Calculated properties

According to r²SCAN+SOC, trigonal RbLiPtF6 (P312, No. 149) has a volume per atom of 16 Å3/atom. According to HSE06, pyrite-type TiO2 (Pa-3, No. 205) has a calculated smallest valence-to-conduction band gap at the same k-point of 3.318 eV. In experiments on TiO2 (anatase, I41/amd), the smallest direct gap is 3.5 eV. At the r2SCAN level, trigonal ordered Cd0.25Hg0.25Zn0.5Se (P3m1, No. 156) (under an applied pressure of 6 GPa) (remark: without LO-TO splitting) shows a maximum zone-center phonon frequency (no LO-TO splitting) of 255 cm^-1. At the r2SCAN level, CuAu-ordered Ga0.5Al0.5N (under an applied pressure of 16 GPa) shows a volume per atom of 10 Å3/atom. At the PET-OMAD-S (machine-learned potential) level, γ-Si3N4 (Fd-3m) (+0.8% uniaxial strain along [001]) shows a mean phonon thermal conductivity κph at a temperature of 300 K of 110.3 W/m-K, a phonon thermal conductivity κph in the plane normal to c at 300 K of 110.7 W/m-K, a lattice thermal conductivity in the c direction at 300 K of 109.5 W/m-K and a mean phonon thermal conductivity κph at 300 K, excluding phonon-isotope scattering of 113.7 W/m-K. Experimentally, unstrained Si3N4 (P63/m) has a thermal conductivity of 69 W/(m K) (in the basal plane, 300 K). Experimentally, unstrained Si3N4 (phase not stated) has a thermal conductivity of 20 W/(m K) (293 K). Experimentally, unstrained Si3N4 (β, P63/m) has a thermal conductivity of 180 W/(m K) (single crystal, along c, single grain within a sintered ceramic, thermoreflectance microscopy). According to HSE06, cubic KBaHgSb (F-43m, No. 216) has a calculated smallest valence-to-conduction band gap at the same k-point of 1.650 eV. According to MACE-MPA-0 (machine-learned potential), tetragonal Cu2CoI4 (I-42m, No. 121) has a VRH shear modulus G of 9.13 GPa, an E_Hill of 23.30 GPa, a νH of 0.275, a longitudinal wave velocity of the polycrystalline aggregate of 2.385 km s⁻¹, a speed of sound (shear waves, polycrystal) of 1.327 km s⁻¹ and a Debye temperature from elastic wave velocities of 139.0 K. According to HSE06, Ag3Bi (Pmmn) has a volume per atom of 21 Å3/atom. According to HSE06, rhombohedral Pt4Pd (R-3m, No. 166) has a volume per atom of 15 Å3/atom. According to r2SCAN, tetragonal Hf4ZrCu (P4/mmm, No. 123) has a c-axis resistivity–mean free path product of 18.92 10⁻¹⁶ Ω m². According to PBEsol, orthorhombic ordered CsYMg0.5Zn0.5Se3 (Amm2, No. 38) has a lowest q = 0 optical phonon frequency ν_opt (minus sign if imaginary) of 32.85 cm^-1, a direction-averaged optical dielectric constant of 5.427 and a direction-averaged n(0) of 2.330. According to r2SCAN, AlAs (P42/mnm) (-1.2% uniaxial strain along [110]) has a lowest q = 0 optical phonon frequency ν_opt (minus sign if imaginary) of 18.35 cm^-1, a mean phonon thermal conductivity κph at a temperature of 300 K of 33.06 W/m-K, a phonon thermal conductivity κph in the plane normal to c at 300 K of 27.96 W/m-K, a lattice thermal conductivity in the c direction at 300 K of 43.25 W/m-K and a mean phonon thermal conductivity κph at 300 K, excluding phonon-isotope scattering of 33.06 W/m-K. Measurements on unstrained AlAs (F-43m) find a thermal conductivity of 91 W/(m K) (300 K, handbook value). Measurements on unstrained AlAs (zincblende, F-43m) find a thermal conductivity of 91 W/(m K) (300 K). According to evGW0@r²SCAN, tetragonal NaLiTeO4 (I-4, No. 82) (+0.8% strain applied along the [110] axis) has a calculated smallest valence-to-conduction band gap at the same k-point of 7.067 eV. According to r2SCAN, trigonal KLiPdCl6 (P312, No. 149) (biaxial ε∥ = -1.6%, (11-20) plane) (remark: without LO-TO splitting) has a maximum zone-center phonon frequency (no LO-TO splitting) of 348 cm^-1. At the PBEsol level, tetragonal Ta2Pd (I4/mmm, No. 139) (remark: doubtful: the cell is unstable against strain in DFT) shows a C11 of 339.1 GPa, a C12 of 151.6 GPa, a C13 of 160.2 GPa, a C33 of 365.4 GPa and a C44 of 74.26 GPa. At the AM05 level, Nb2CuC MAX phase shows a volume per atom of 14 Å3/atom. According to r2SCAN, cubic Ca6HfS8 (Fm-3m, No. 225) has a volume per atom of 24 Å3/atom. At the rev-vdW-DF2 level, orthorhombic Pb2CdSnS4 (Pmm2, No. 25) shows a calculated band gap Eg of 0.0 eV. According to HSE06, Sc3O4Br (P4/mmm) has a calculated smallest valence-to-conduction band gap at the same k-point of 3.042 eV. According to HSE06, rhombohedral ordered In0.25Ga0.75P0.75Sb0.25 (R3m, No. 160) (biaxial ε∥ = -0.5%, (0001) plane) has a volume per atom of 24 Å3/atom. At the PET-OMat-S (machine-learned potential) level, cubic TiNiCuZn (F-43m, No. 216) (remark: without LO-TO splitting) shows a maximum zone-center phonon frequency (no LO-TO splitting) of 252 cm^-1. At the LAK level, cubic HfTaF6 (Fm-3m, No. 225) (remark: doubtful: a missing or small moment may come from starting with too little spin, or none) shows an average DOS within approximately ±0.2 eV of the Fermi level of 1.134 states/eV per atom. At the LDA level, rhombohedral Nb2V3Fe (R-3m, No. 166) (biaxial ε∥ = -3%, (0001) plane) shows an average DOS within approximately ±0.2 eV of the Fermi level of 1.014 states/eV per atom. At the r2SCAN level, tetragonal KLiHgSe2 (I-4m2, No. 119) shows an electron effective mass m* of 0.16 m0. At the LDA level, trigonal BaY2S3 (P-3m1, No. 164) shows an E_f of -2.3 eV atom⁻¹. At the EAM (force field) level, CuAl5 (Pmmm) shows a B0 of 90 GPa. At the r2SCAN level, tetragonal Pb2SiO4 (I4/mmm, No. 139) shows a lowest q = 0 optical phonon frequency ν_opt (minus sign if imaginary) of -89.55 cm^-1, a direction-averaged optical dielectric constant of 5.988, a direction-averaged n(0) of 2.447 and a Δn (ne − no) of -0.257. As measured, Pb2SiO4 (amorphous) has a refractive index of 2.096 (at 589 nm). According to PBEsol, tetragonal B4P2AsSb (P-4m2, No. 115) has a directionally averaged hole effective mass (harmonic mean) of 0.249 m0, a VRH shear modulus G of 125.3 GPa, an E_Hill of 291.0 GPa, a C11 of 328.8 GPa and a C12 of 25.03 GPa. According to PBEsol, Li4SrAs2 (R-3m) has a lowest q = 0 optical phonon frequency ν_opt (minus sign if imaginary) of 89.24 cm^-1, a direction-averaged optical dielectric constant of 8.590 and a direction-averaged n(0) of 2.931. At the N12 level, tiemannite (HgSe) (-1% strain applied along the [111] axis) shows a strain energy per atom of 0.555 meV per atom and a σ_uniaxial (tensile > 0) of -0.565 GPa. At the MACE-MPA-0+D3(BJ) (machine-learned potential) level, monoclinic ordered LuAl0.5In0.5O3 (P21/c, No. 14) shows a volume per atom of 11 Å3/atom. According to PBEsol+D3(BJ), tetragonal ordered K0.25Rb0.75MgBi (I4mm, No. 107) (remark: doubtful: it includes the strain energy of another functional's geometry) has an excess enthalpy over a mechanical mixture of P4/nmm RbMgBi and P4/nmm KMgBi of 1.659 meV per atom.